Simulation summary

At the PET-MAD-S 1.6 (machine-learned potential) level, the magnesium cadmium oxide Mg$_6$CdO$_7$ (space group No. 166) (remark: without LO-TO splitting) shows a highest zone-center phonon of 676 cm-1. According to SevenNet-0+D3(BJ) (machine-learned potential), CGa$_4$Cl$_6$O (space group No. 160) (remark: without LO-TO splitting) has a highest zone-center phonon of 2227 cm-1. According to MACE-MPA-0 (machine-learned potential), 15R-silicon carbide (+1.6% biaxial strain parallel to (11-20), zero out-of-plane strain) (remark: without LO-TO splitting) has a highest zone-center phonon of 827 cm-1. In the lab, unstrained SiC (15R, R3m) shows a highest zone-centre phonon of 965 cm⁻¹ (Raman). According to CHGNet 0.3.0 (machine-learned potential), L21 InCu$_2$Sc (-2% (001) biaxial strain) (remark: without LO-TO splitting) has a highest zone-center phonon of 159 cm-1. At the DFT-r2SCAN level, Si$_3$Ge$_2$Sn (space group No. 44) (remark: without LO-TO splitting) shows a highest zone-center phonon of 456 cm-1. According to SevenNet-l3i5 (machine-learned potential), AgMgSe$_2$O$_6$ (space group No. 12) (uniaxially strained by +1.2% along [100]) (remark: without LO-TO splitting) has a highest zone-center phonon of 850 cm-1. According to DFT-PBEsol, TaPt$_5$ intermetallic (space group No. 65) (remark: without LO-TO splitting) has a highest zone-center phonon of 182 cm-1. At the DFT-PBEsol level, HgIn$_4$SeTe$_2$ (space group No. 10) (under 1 GPa pressure) (remark: without LO-TO splitting) shows a highest zone-center phonon of 132 cm-1. According to DFT-PBEsol, the zirconium scandium gallium oxide Zr$_6$ScGa$_2$O$_3$ (space group No. 12) (remark: without LO-TO splitting) has a highest zone-center phonon of 481 cm-1. At the optB88-vdW level, γ-titanium aluminide (remark: without LO-TO splitting) shows a highest zone-center phonon of 300 cm-1. According to DFT-r2SCAN, Ru$_5$Ga intermetallic (space group No. 65) (keeping the Fe$_5$Ga lattice) (remark: without LO-TO splitting) has a highest zone-center phonon of 357 cm-1. At the MACE-MPA-0 (machine-learned potential) level, Cu$_2$AuIn intermetallic (space group No. 123) (remark: without LO-TO splitting) shows a highest zone-center phonon of 172 cm-1. According to PBE0, M-type yttrium tantalate (ε = +3% along [100], all other strain components zero) (remark: without LO-TO splitting) has a highest zone-center phonon of 815 cm-1. Experiment gives unstrained YTaO4 (C2/c) a highest zone-centre phonon of 825 cm⁻¹ (powder, Raman at room temperature). According to DFT-PBEsol, α-tin (+6.75% [110]/[001] shear strain) (remark: without LO-TO splitting) has a highest zone-center phonon of 183 cm-1. As measured, Sn (alpha (diamond cubic), Fd-3m) has a highest zone-centre phonon of 196.7 cm⁻¹ (film, 300 K, Raman mapping). At the AM05 level, LiZrPtIn intermetallic (space group No. 216) (remark: without LO-TO splitting) shows a highest zone-center phonon of 388 cm-1. At the HSE12s level, TaNiIr$_2$ intermetallic (space group No. 119) (remark: without LO-TO splitting) shows a highest zone-center phonon of 205 cm-1. At the DFT-HSE06 level, SrZrF6 (space group Fm-3m) (remark: without LO-TO splitting) shows a highest zone-center phonon of 618 cm-1. At the MACE-MPA-0+D3(BJ) (machine-learned potential) level, AgTlS2 (space group P-4m2) (remark: without LO-TO splitting) shows a highest zone-center phonon of 251 cm-1. At the DFT-PBEsol level, HfZrGa (space group P4/nmm) (remark: without LO-TO splitting) shows a highest zone-center phonon of 206 cm-1. At the DFT-PBEsol level, Sr2Ag3In (space group Cm) (remark: without LO-TO splitting) shows a highest zone-center phonon of 145 cm-1. According to DFT-r2SCAN, Ga$_4$N$_2$PAs (space group No. 82) (remark: without LO-TO splitting) has a highest zone-center phonon of 559 cm-1. According to MACE-MPA-0 (machine-learned potential), SnSc$_4$B$_2$Se (space group No. 187) (remark: without LO-TO splitting) has a highest zone-center phonon of 407 cm-1. According to SevenNet-l3i5 (machine-learned potential), the molybdenum ruthenium silicide MoRu$_3$Si$_4$ (space group No. 146) (remark: without LO-TO splitting) has a highest zone-center phonon of 391 cm-1. According to r²SCAN+D3(BJ), 2H-WS2 (space group P63/mmc) (+1.5% uniaxial strain along [11-20]) (remark: without LO-TO splitting) has a highest zone-center phonon of 441 cm-1. Experiment gives unstrained WS2 (P63/mmc) a highest zone-centre phonon of 438.3 cm⁻¹ (powder, 300 K, infrared reflectance). According to PET-OMat-S (machine-learned potential), TaRu5Al4 (space group P4/mmm) (remark: without LO-TO splitting) has a highest zone-center phonon of 344 cm-1. According to vdW-DF2, MgZn4Te5 (space group I-4m2) (remark: without LO-TO splitting) has a highest zone-center phonon of 267 cm-1. At the DFT-PBEsol level, AlInAsSb (space group R3m) (remark: without LO-TO splitting) shows a highest zone-center phonon of 344 cm-1. According to SevenNet-l3i5 (machine-learned potential), K$_3$PS$_3$ (space group No. 160) (remark: without LO-TO splitting) has a highest zone-center phonon of 387 cm-1. At the DFT-r2SCAN level, the beryllium cadmium selenide BeCdSe$_2$ (space group No. 8) (-1.5% (010) biaxial strain) (remark: without LO-TO splitting) shows a highest zone-center phonon of 513 cm-1. At the DFT-PBEsol level, Co2HfSi2 (space group I4/mmm) (remark: without LO-TO splitting) shows a highest zone-center phonon of 533 cm-1. At the DFT-PBEsol level, RbCO$_3$ (space group No. 167) (-2.4% (11-20) biaxial strain) (remark: doubtful: the result may have an error that comes from the set-up or the analysis; without LO-TO splitting) shows a highest zone-center phonon of 1438 cm-1. At the DFT-r2SCAN level, MoP$_2$ (molybdenum diphosphide) (space group No. 36) (uniaxially strained by -1.5% along [100]) (remark: without LO-TO splitting) shows a highest zone-center phonon of 534 cm-1.